At the DFT-r2SCAN level, YAl2 in P6/mmm shows a formation enthalpy of -0.6 eV/atom. Experiment gives YAl2 (Fd-3m) a formation enthalpy of -160 kJ/mol (give or take 0.026, at 298 K, by high-temperature Calvet calorimetry).
At the MS0 level, tin zinc oxide (Sn3ZnO4) in Amm2 (remark: doubtful: it includes the strain energy of another functional's geometry) shows a formation enthalpy of -1.3 eV/atom.
At the DFT-HSE06 level, TaCu5 intermetallic in P-62m shows a formation enthalpy of 0.1 eV/atom.
At the DFT-HSE06 level, ScPt2In in I-4m2 shows a formation enthalpy of -1.0 eV/atom.
At the DFT-PBEsol level, cesium iridium sulfide (CsIrS2) in R-3m shows a formation enthalpy of -0.7 eV/atom.
According to WC, Nb2Ga intermetallic in P-62m (remark: doubtful: it includes the strain energy of another functional's geometry) has a formation enthalpy of -0.2 eV/atom.
According to MACE-MPA-0 (machine-learned potential), magnesium lanthanum zirconium oxide (MgLa2ZrO6) in R-3 has a formation enthalpy of -3.4 eV/atom.
According to BEEF-vdW, F1 Ga1 K2 O2 in P-3m1 has a formation enthalpy of -2.0 eV/atom.
At the DFT-r2SCAN level, CdLa3Y2 intermetallic in P4/mmm shows a formation enthalpy of -0.1 eV/atom.
According to DFT-HSE06, As1 In5 P2 Sb2 in I-4m2 has a formation enthalpy of -0.3 eV/atom.
According to DFT-PBEsol, Mg5 O1 Se4 in I-4m2 has a formation enthalpy of -1.4 eV/atom.
According to DFT-PBEsol, Ga5AlSb6 in P3m1 has a formation enthalpy of -0.1 eV/atom.